PBE+D3(BJ) run on TiPtSe3Te (Cm, No. 8) finished: energy of formation = -0.64 eV per atom
WC run on TaNbBi2 (Pc) (remark: doubtful: it includes the strain energy of another functional's geometry) finished: energy of mixing from NbBi and TaBi in the I41md structure = -2.629 meV/atom
r²SCAN run on β-Ga2O3 (C2/m) finished: lattice constant a = 12.28 Å, lattice constant b = 3.048 Å, lattice constant c = 5.828 Å, density = 5.877 g/cm³, mean distance to the nearest neighbour = 1.868 Å, β of the conventional cell = 103.8 ° [lab value: a = 4.982, c = 13.433 Å (298 K, on the paper's own axes), density 5.95 g/cm³ (β)]
PBE+D3(BJ) run on CuSnO2 (P4mm), sheet, 2 layers finished: mean distance to the nearest neighbour = 2.025 Å, height between the outermost atoms = 5.912 Å, mean spacing of the layers = 4.349 Å
GGA-PBEsol run on Ba2BiSb2 (Immm, No. 71), (001) surface plane, 5.0-Å-thick slab finished: work function = 1.71 eV
GGA-PBE run on W2MoO9 (Cmmm, No. 65) finished: calculated band gap = 0.18 eV
PBE+D3(BJ) run on 3R-NbS2 (remark: doubtful) finished: density of states within about 0.4 eV of the Fermi level = 0.683 states/eV per atom
r²SCAN run on rock-salt LaTe (Fm-3m), (110) surface, 6.8 Å film (remark: doubtful) finished: density of states within about 0.2 eV of the Fermi level = 0.594 states/eV per atom
rev-vdW-DF2 run on CdNi2Br6 (C2/m, No. 12), 2D sheet, 2L finished: largest spin moment on one atom = 1.353 μB
r2SCAN+rVV10 run on WCrGe2Si2 (Amm2, No. 38), Ni on the Si site (next to 3 Cr, 5 Ge and 2 W), on 1 of 12 sublattice sites (remark: doubtful) finished: net spin moment of the cell = 4.067 μB
SCAN run on hexagonal-diamond Ge (P63/mmc, No. 194), (11-20) surface plane, 12.2 Å layer with hydrogen surface passivation (remark: doubtful: it includes the strain energy of another functional's geometry) finished: surface energy relative to the bulk and H2 molecules = 0.383 J/m²
GGA-PBEsol run on Cr3TaCN3 (P3m1, No. 156) finished: density of states within about 0.2 eV of the Fermi level = 0.413 states/eV per atom
DFT-LDA run on half-Heusler LuPtBi (F-43m) finished: density of states within about 0.4 eV of the Fermi level = 0.085 states/eV per atom
r2SCAN+D4 run on AlSb (R-3m, No. 166) finished: volume = 23.4 Å³ per atom [lab value: AlSb (F-43m): volume 28.86 Å³/atom (diffraction)]
PET-OMAD-S (machine-learned potential) run on ordered Hf0.75Ti0.25C (Cmmm, No. 65) finished: bulk modulus = 234 GPa
GGA-PBE run on ordered GeS0.5Se0.5, neutral Ge vacancy (next to 2 S and 1 Se) in a sheet, supercell of 32 atoms finished: work function = 5.01 eV
PET-OMAD-S (machine-learned potential) run on ordered HgTe0.25Se0.75 (P-43m, No. 215) finished: energy of formation = -0.18 eV per atom
MACE-MPA-0 (machine-learned potential) run on PtHg4 (Im-3m, No. 229), Pd on the Pt site, on 1 of 5 sublattice sites finished: substitution energy = -0.04 eV
GGA-PBEsol run on Pb3Cd2S3Te2 (R3m, No. 160), (11-20) surface plane, 6.3-Å-thick slab finished: ionization potential = 4.60 eV
DFT-LDA run on TiMoC (P3m1, No. 156), (11-20) surface plane, 7.5-Å-thick slab finished: work function = 3.77 eV
PBE+D3(BJ) run on BiTeCl (P63mc, No. 186), 2D sheet, layer number N = 1 finished: hole mass (harmonic mean over directions) = 0.441 m_e
GGA-PBEsol run on Ge2Si5C (I-4, No. 82), (100) surface plane, 5.3-Å-thick slab finished: ionization potential = 4.90 eV
GGA-PBEsol run on Cd3SeTe2 (P3m1, No. 156), neutral Te vacancy (site 1 of 4), relative to the pure elements, supercell of 36 atoms (remark: doubtful) finished: defect formation energy = 2.32 eV
r²SCAN run on NbCo2Al (P4/mmm), (110) surface, 5.9 Å film finished: mean distance to the nearest neighbour = 2.497 Å, distance between the film's outermost nuclei = 4.460 Å, shortest distance between two atoms = 2.439 Å
GGA-PBEsol run on dhcp Al (P63/mmc), neutral N interstitial, 48-atom cell finished: density of states within about 0.4 eV of the Fermi level = 0.373 states/eV per atom
GGA-PBE run on CoPd2Ni2 (I4mm, No. 107), (110) surface plane, 7.4-Å-thick slab finished: net moment = 0.81 μB per atom
GGA-PBE run on ordered Ge2.5Si0.5N4 (Pm, No. 6), Sb on the Ge site (site 1 of 5), on 1 of 10 sublattice sites finished: calculated widest gap near the Fermi level = 1.542 eV, calculated gap between filled and empty levels = 0.000 eV
GGA-PBE run on Ga6As2PSb3 (P31m, No. 157) finished: energy of formation = -0.21 eV per atom
PBE+D3(BJ) run on BiSb3Se2Te4 (Pm, No. 6) (remark: doubtful: the gap is so narrow that the bands may be inverted) finished: hole mass (harmonic mean over directions) = 0.119 m_e
r²SCAN run on rutile HfO2, (001) surface plane, 9.7-Å-thick slab finished: surface energy = 1.95 J/m²
GGA-PBEsol run on CoS2 (Pa-3), (001) surface, 5.4 Å film finished: surface energy = 0.63 J/m²
GGA-PBE run on GaAlAsSb (R3m, No. 160) finished: lowest optical phonon at the zone centre (negative if imaginary) = 56.01 cm⁻¹